DFT results

Task: estimate the r2SCAN meta-GGA result for Ag2AcLaSe4 (space group P2/m).
Answer: density 6.911 g/cm³, mean distance to the nearest neighbour 2.975 Å, lattice constant a 6.760 Å, lattice constant b 4.462 Å, lattice constant c 7.737 Å and β of the conventional cell 112.5 °

Task: estimate the DFT (PBEsol) result for RbLaS2 (space group R-3m).
Answer: density 4.023 g/cm³, mean distance to the nearest neighbour 3.003 Å, lattice constant a 4.269 Å, lattice constant c 22.64 Å and mean distance from the La site to its 6 nearest neighbours 2.887 Å
In the lab, RbLaS2 (R-3m) shows a = 4.296 Å (X-ray diffraction).

Task: estimate the r2SCAN meta-GGA result for Ti2PtN (space group R-3m).
Answer: density 9.994 g/cm³, mean distance to the nearest neighbour 2.244 Å, lattice constant a 2.953 Å, lattice constant c 20.12 Å and mean distance from the Pt site to its 12 nearest neighbours 2.861 Å

Q: What does r2SCAN meta-GGA give for Pd7Fe (space group Fm-3m)?
A: The density is 11.31 g/cm³, the mean distance to the nearest neighbour is 2.749 Å, the lattice constant a is 7.776 Å and the mean distance from the Fe site to its 12 nearest neighbours is 2.749 Å.

Q: What does r2SCAN meta-GGA give for Pd6TeSe3 (space group R3)?
A: The density is 8.525 g/cm³, the mean distance to the nearest neighbour is 2.564 Å, the lattice constant a is 6.553 Å, the lattice constant c is 15.76 Å, the mean distance from Te to its 6 nearest neighbours is 2.652 Å and the mean distance from Se to its 6 nearest neighbours is 2.566 Å.

Task: estimate the r2SCAN meta-GGA result for Lu2CN2O2 (space group P63/mmc).
Answer: density 7.591 g/cm³, mean distance to the nearest neighbour 1.771 Å, lattice constant a 3.625 Å, lattice constant c 16.22 Å and mean distance from the Lu site to its 7 nearest neighbours 2.334 Å

Q: What does r2SCAN meta-GGA give for BaZnOPo (space group P63mc)?
A: The density is 6.530 g/cm³, the mean distance to the nearest neighbour is 2.293 Å, the lattice constant a is 4.387 Å, the lattice constant c is 13.05 Å and the mean distance from the Zn site to its first shell of neighbours is 1.891 Å.

Q: What does DFT (PBEsol) give for CaGd2InS (space group P4/mmm) (remark: not the ground state)?
A: The density is 5.956 g/cm³, the mean distance to the nearest neighbour is 2.806 Å, the lattice constant a is 5.206 Å, the lattice constant c is 5.159 Å and the mean distance from the Gd site to its 2 nearest neighbours is 2.603 Å.

Q: What does HSE06 hybrid DFT give for ordered Cd0.75Zn0.25O (space group P-43m) (biaxial ε_∥ = -0.5%, (110) plane)?
A: The density is 6.442 g/cm³, the mean distance to the nearest neighbour is 2.067 Å, the shortest distance from O to its first shell of neighbours is 1.993 Å, the longest distance from O to its first shell of neighbours is 2.191 Å and the strain normal to the (110) plane is 0.571 %.

Task: estimate the r²SCAN+D3(BJ) result for AlPS4 (space group P222).
Answer: density 2.058 g/cm³, mean distance to the nearest neighbour 2.084 Å, lattice constant a 5.620 Å, lattice constant b 5.623 Å and shortest distance from Al to another atom 2.240 Å
In experiments on it, a = 5.61, b = 5.67, c = 9.05 Å (diffraction, on the paper's own axes).

Q: What does r2SCAN meta-GGA give for NbSi3C4 (space group P3m1)?
A: The density is 4.137 g/cm³, the mean distance to the nearest neighbour is 1.918 Å, the lattice constant a is 3.134 Å, the lattice constant c is 10.63 Å and the mean distance from the Nb site to its 4 nearest neighbours is 2.076 Å.

Q: What does DFT (PBEsol) give for CrCo5 (space group Cmmm) (remark: doubtful)?
A: The density is 9.305 g/cm³, the mean distance to the nearest neighbour is 2.434 Å, the lattice constant a is 3.455 Å, the lattice constant b is 10.35 Å, the lattice constant c is 3.461 Å and the mean distance from the Co site to its 12 nearest neighbours is 2.443 Å.